compound & symmetry & case & functional & mean atomic volume [Å³/atom] & measured \\
\hline
ordered Sn$_{0.25}$Ge$_{0.5}$Si$_{0.25}$Se$_{2}$ & P$\bar{4}$ & -1% biaxial strain in the (100) plane & MACE-MPA-0 (machine-learned potential) & 29.3 & - \\
HfTiRuCo intermetallic & P4mm & - & DFT (PBEsol) & 14.6 & - \\
WPdNi6 & P4/mmm & - & hybrid DFT (HSE06) & 11.6 & - \\
Li5NBr2 & Immm & -1.5% biaxial strain in the (001) plane & DFT (r2SCAN) & 16.7 & - \\
MgZnHfO4 & Cm & - & DFT (r2SCAN) & 12.8 & - \\
sudovikovite (platinum diselenide) & - & +2.25% biaxial strain in the (0001) plane & r2SCAN+D3(BJ) & 20.8 & unstrained PtSe2 (P-3m1): volume = 20.18 Å³/atom (diffraction) \\
tetragonal scheelite BiVO4 & I41/a & -1% uniaxial strain along [001] & DFT (r2SCAN) & 12.7 & unstrained BiVO4 (Pbcn): volume = 13.51 Å³/atom (diffraction) \\
sodium lutetium nickel fluoride NaLuNi$_{2}$F$_{8}$ & I422 & - & PBE+U & 12.2 & - \\
Fe2Pt2PdNi & P4mm & - & DFT-LDA & 12.7 & - \\
CuSnBi intermetallic & P$\bar{4}$3m & - & DFT (r2SCAN) & 24.3 & - \\
K2Se5 & C2/m & - & B1WC & 27.9 & - \\
gold & - & +0.75% biaxial strain in the (111) plane & rSCAN & 17.8 & unstrained Au (Fm-3m): volume = 16.96 Å³/atom (diffraction) \\
thallium indium selenide TlInSe & C2/m & - & DFT-LDA & 27.8 & - \\
yttrium bismuth sulfide YBiS & P4/nmm & - & rev-vdW-DF2 & 25.9 & - \\
ordered Rb$_{0.25}$Li$_{0.75}$AlH & Pm & - & PET-OMAD-S (machine-learned potential) & 19.1 & - \\
Ta4Os2NiPdSn4 & I-4 & - & DFT (PBEsol) & 19.1 & - \\